GGA-PBE predicts that ScAu2 (I4/mmm, no. 139) has a ΔH_f of -0.8 eV/atom. Experiment gives it a formation enthalpy of -250.2 kJ/mol, or -0.8644 eV/atom (high-temperature direct synthesis calorimetry).

GGA-PBE predicts that Ca2BiTaO6 (I4/m, no. 87) has a hole effective mass (harmonic mean over directions) of 0.472 mₑ.

PET-OMAD-S (machine-learned potential) gives WMoSi4 (P2, no. 3) an average volume per atom of 13 Å³ per atom.

GGA-PBE gives rock-salt SiC (Fm-3m) a DOS within ~0.2 eV of E_F of 0.164 states/eV per atom, an average v_F of 5.341 10⁵ m/s and an energy relative to zinc blende of 742.0 meV per atom.

MACE-MPA-0 (machine-learned potential) predicts that LiAgTa2O6 (R3, no. 146) has an average volume per atom of 12 Å³ per atom.

PET-OMAD-S (machine-learned potential) gives Al2AsSb (R3m) an incompressibility of 57 GPa.

r²SCAN gives Nb5MoC3B3 (P3m1) (at 7.5 GPa) a lattice parameter a of 3.234 angstrom, a c of 14.92 angstrom, a mass per unit volume of 7.724 g cm⁻³ and an average nearest-neighbor distance of 2.191 angstrom.

DFT-LDA gives ScGa2Al3N6 (P3m1, no. 156) a hole effective mass (harmonic mean over directions) of 0.896 mₑ.

PBE+D3 gives Cs2CaZnBr6 (Fm-3m, no. 225) an electron effective mass of 0.31 mₑ.

HSEsol gives a nanosheet of GST124 (GeSb2Te4) a calculated VBM–CBM gap of 1.1 eV.

GGA-PBEsol predicts that Hf3ZrO8 (P-42m, no. 111) (uniaxial [001] strain of +2%, laterally clamped) has an average nearest-neighbor distance of 2.045 angstrom, a shortest Hf nearest-neighbour distance of 2.037 angstrom and a first-shell Hf bond distance (max.) of 2.048 angstrom.

GFN1-xTB (tight binding) gives hexagonal close-packed titanium an incompressibility of 155 GPa. In experiments on it, the bulk modulus is 104 GPa (293 K).

optB88-vdW gives Si5C3Ge2 (P3m1, no. 156) (remark: doubtful: it includes the strain energy of another functional's geometry) a ΔH_f of 0.1 eV/atom.

PET-MAD-S 1.6 (machine-learned potential) predicts that TiPb2S6 (P-3m1, no. 164) (remark: doubtful: it includes the strain energy of another functional's geometry) has a ΔH_f of -0.5 eV/atom.

GGA-PBE gives W4S5Se3 (P3m1, no. 156) ((0001) biaxial strain, ε = -3%) an electron effective mass of 0.44 mₑ.

PET-OMAD-S (machine-learned potential) predicts that YSc4N5 (R-3m, no. 166) ((0001) biaxial strain, ε = -3%) has an average volume per atom of 11 Å³ per atom.

r²SCAN predicts that In2GaAlP4 (R3m, no. 160) (under 2 GPa pressure) has an average volume per atom of 22 Å³ per atom.

GGA-PBE gives TaWMoP3 (Cm, no. 8) ((100) biaxial strain, ε = -3%) a first-shell P bond distance (max.) of 2.520 angstrom and an out-of-plane strain ε_⊥ for the (100) orientation of 1.829 %.

vdW-DF predicts that a nanosheet of SnBiScTe4 (remark: doubtful) has an IP of 4.6 eV.

SCAN predicts that MnRhAsBi (P3m1, no. 156) has a magnetic moment of 1.1 Bohr magnetons per atom.

r²SCAN gives thorium monosilicide (ThSi) (Pm-3m, no. 221) a mass per unit volume of 8.974 g cm⁻³, an average nearest-neighbor distance of 3.150 angstrom, a lattice parameter a of 3.638 angstrom and a minimum pair distance r_min around Th sites of 3.150 angstrom. In the lab, ThSi (Pnma) shows a density of 9.03 g/cm³.

GGA-PBE gives MgCd3Zn2O6 (Cm) (-0.8% biaxial strain in the (001) plane) a first-shell Zn bond distance (max.) of 2.028 angstrom and an out-of-plane strain ε_⊥ for the (001) orientation of 1.025 %.

GGA-PBE gives marcasite FeS2 (Pnnm) an electron effective mass of 1.48 mₑ.

PET-OMat-S (machine-learned potential) predicts that Co2Al13Zn (Amm2) (remark: doubtful: it relaxed to a cell whose proportions differ from the given one's by over 8%; without LO-TO splitting) has a highest optical phonon frequency at Γ of 382 cm⁻¹.

HSE06@PBE predicts that Ga5InN6 (P3m1, no. 156) ((0001) biaxial strain, ε = +0.5%) has a calculated VBM–CBM gap of 1.9 eV.

GGA-PBEsol gives hexagonal tantalum diboride (at the lattice parameters of MoB2) a stiffness matrix element C13 of 268.5 GPa, a stiffness matrix element C33 of 538.9 GPa, a stiffness matrix element C44 of 271.7 GPa, a Poisson's ratio (Voigt–Reuss–Hill average) of 0.236, a polycrystalline longitudinal sound velocity of 7.398 km s⁻¹ and a polycrystalline transverse sound velocity of 4.349 km s⁻¹.

r²SCAN gives Ti2CoCu (P4/mmm) a DOS within ~0.2 eV of E_F of 0.711 states/eV per atom and an average v_F of 3.270 10⁵ m/s.

GGA-PBEsol predicts that CsHClF (Ima2, no. 46) (remark: without LO-TO splitting) has a highest optical phonon frequency at Γ of 2365 cm⁻¹.

HSEsol gives AlB3N2As2 (Pmm2, no. 25) a calculated VBM–CBM gap of 0.9 eV.

RPBE predicts that In3GaAl2N6 (P3m1, no. 156) has a hole effective mass (harmonic mean over directions) of 0.410 mₑ.

LDA+U gives Pb2HfTiO6 (P4mm, no. 99) a hole effective mass (harmonic mean over directions) of 0.486 mₑ.

DFT-LDA predicts that Ca3Cd8 (Im-3m) (remark: doubtful) has a DOS within ~0.4 eV of E_F of 0.482 states/eV per atom.